Crystal & Space group & System & Functional & Remark & Result & experiment \\
\hline
tin monosulfide (SnS) & - & atomically thin sheet, lattice fixed to that of SnSe & r2SCAN & doubtful: it relaxed to a cell whose proportions differ from the given one's by over 8% & computed direct gap Eg,dir 2.290 eV & - \\
hexagonal YGa2 & P6/mmm, hexagonal & - & PET-OMat-S (machine-learned potential) & - & isotropic shear modulus μ (Hill approximation) 48.97 GPa; Hill Young's modulus EH 118.1 GPa; elastic modulus C11 162.3 GPa; elastic modulus C12 46.78 GPa; elastic modulus C13 40.86 GPa; elastic modulus C33 71.35 GPa & - \\
rutile MgF2 & P42/mnm & - & r2SCAN & - & electron effective mass m* 0.53 m₀ & - \\
cubic CaTi2GeO6 & Fm-3m, cubic & lattice fixed to that of CaTi2SnO6 & PBEsol & - & electron effective mass m* 0.58 m₀ & - \\
orthorhombic ordered Si0.5Ge0.5 & Imm2, orthorhombic & - & PBEsol & - & V/N 22.5 Å³ per atom & - \\
K2TaPO6 & Fm-3m & - & PBEsol & - & computed bandgap energy 2.84 eV & - \\
WMoO6 & - & sheet & PW91 & doubtful & electron affinity (EA) 6.95 eV & - \\
titanium dioxide(B) & - & +3.6% uniaxial deformation along [001] & HSE06 & - & computed bandgap energy 4.14 eV & TiO2 (TiO2 (B), C2/m): band gap = 3.0 eV (n-type) \\
CoPdCuIn & F-43m & at 4 GPa & r²SCAN+rVV10 & - & Fermi-level density of states 0.635 states/eV per atom; average Fermi velocity 5.028 10⁵ m/s; spin polarization near the Fermi level -55.56 %; maximum local spin moment 1.949 μB & - \\
hexagonal sodium peroxide (NaO) & P-62m, hexagonal & (11-20) plane strained biaxially by -0.8% & PBE0@PBE & - & computed direct gap Eg,dir 5.053 eV & - \\
trigonal Sc3B5N8 & P3m1, trigonal & - & r²SCAN+D3(BJ) & - & V/N 10.0 Å³ per atom & - \\
rhombohedral NaLiTaNbO6 & R3, rhombohedral & (0001) plane strained biaxially by +2.4% & PBE & - & strain along the (0001) plane normal -1.175 % & - \\
trigonal HfZrMo4N6 & P3m1, trigonal & (0001) plane strained biaxially by +0.8% & PBE & - & near-Fermi-level density of states (DOS, window half-width ≈ 0.4 eV) 0.403 states/eV per atom; strain energy Es 2.168 meV/atom; mean in-plane normal stress in the tension-positive convention 4.264 GPa & - \\
Cs2PtAuH6 & Fm-3m & - & PW91 & without LO-TO splitting & top zone-centre optical mode 1801 cm-1 & - \\
rhombohedral AlInO3 & R-3c, rhombohedral & - & SevenNet-0 (machine-learned potential) & - & V/N 10.3 Å³ per atom & - \\
rhombohedral Mg2Cd3S4Se & R3m, rhombohedral & lattice fixed to that of Mg2Zn3S4Se & mBJ & - & computed bandgap energy 3.26 eV & - \\
SmS & Fm-3m & +1% uniaxial strain along [110] & PBEsol & - & V/N 23.1 Å³ per atom & unstrained SmS (Fm-3m): volume = 23.15 Å³/atom (diffraction) \\
monoclinic LiGeTaO5 & C2/c, monoclinic & - & GLLB-SC & doubtful & reciprocal of the direction-averaged inverse hole effective mass 3.894 m₀ & - \\
trigonal AuBiTe2 & P3m1, trigonal & - & PBEsol & - & V/N 35.5 Å³ per atom & - \\
double perovskite ScBa2TaO6 & Fm-3m & P4/mmm order with 100% unlike pairs & PBE & - & heat of formation -3.17 eV per atom & - \\
orthorhombic GeSi2O6 & C222, orthorhombic & (010) plane strained biaxially by +2% & PBE & - & strain energy Es 5.694 meV/atom; mean in-plane normal stress in the tension-positive convention 3.078 GPa & - \\
trigonal InBAs2 & P3m1, trigonal & - & PBE & - & heat of formation 0.28 eV per atom & - \\
rhombohedral In2Al2Sb3As & R3m, rhombohedral & - & PET-OMAD-S (machine-learned potential) & - & V/N 30.1 Å³ per atom & - \\
trigonal Ti3CN2 & P-3m1, trigonal & - & PBEsol & - & V/N 9.5 Å³ per atom & - \\